First-principles data

We ran HSE06+TS (on r2SCAN+rVV10's structures) on 1T-platinum(IV) selenide in P3̄m1, trigonal (scheme: MBD-FI, parts: layers) and found that its exfoliation energy from HSE06 with the Tkatchenko–Scheffler correction is 22.8 meV/Å².
When a (211) slab of L21 Co₂VGa is calculated with r2SCAN, the work function Φ is 4.22 eV.
When a (010) slab of Ag₂InTe₃ in Cc, monoclinic is calculated with r2SCAN+rVV10, the E_surf is 0.41 J/m².
When a (101̄2) slab of LaPdAs in P6₃/mmc, hexagonal is calculated with PBEsol, the work function Φ is 3.44 eV.
When Pu₂In in P6₃/mmc, hexagonal is calculated with r2SCAN, the shear modulus is 26 GPa and the elastic modulus (E) is 66 GPa.
When Hf2Te in P4/nmm is calculated with r2SCAN+rVV10, the net magnetization is 0.00 μB/atom.
When the (100) surface of Cu2HgSiTe2Se2 in C2 is calculated with HSE06, as a correction to r2SCAN+rVV10, the ionization energy I from DFT-HSE06 is 4.93 eV and the EA (HSE06, most stable surface) is 4.09 eV.
We ran r2SCAN on the (10-10) surface of Pd7B3 in P63mc (remark: on (10−10), O next to Pd, H to B and Pd) and found that its r2SCAN dissociative adsorption energy of H₂O (adjacent fragments) is -0.17 eV.
We ran r2SCAN on LaMg₁₁Cd in C2/m, monoclinic and found that its computed E_g is 0.00 eV.
When Ti₄Zn₂O in C2/m, monoclinic is calculated with PBEsol, the computed E_g is 0.00 eV.
When SrAcRh in Pmmn is calculated with r2SCAN, the V/N is 36.8 Å3/atom.
When a (010) slab of ThNbGe₂ in Pnma, orthorhombic is calculated with r2SCAN+rVV10, the E_surf is 1.48 J/m².
When Sc₄C₂I₅ in C2/m, monoclinic is calculated with r2SCAN+rVV10, the shear modulus is 22 GPa and the elastic modulus (E) is 53 GPa.
In experiments on Cu3NbS4 (P-43m), the volume is 20.80 Å³/atom (294 K, diffraction). When sulvanite copper niobium sulfide is calculated with r2SCAN+rVV10, the V/N is 20.1 Å3/atom.
When Nd₅GaSe₄ in I4/m, tetragonal is calculated with r2SCAN+rVV10, the V/N is 26.9 Å3/atom.
We ran r2SCAN on the (11-22) surface of Ag3In2 in P-3m1 (remark: perhaps lowered by a distortion) and found that its E_surf is 0.44 J/m².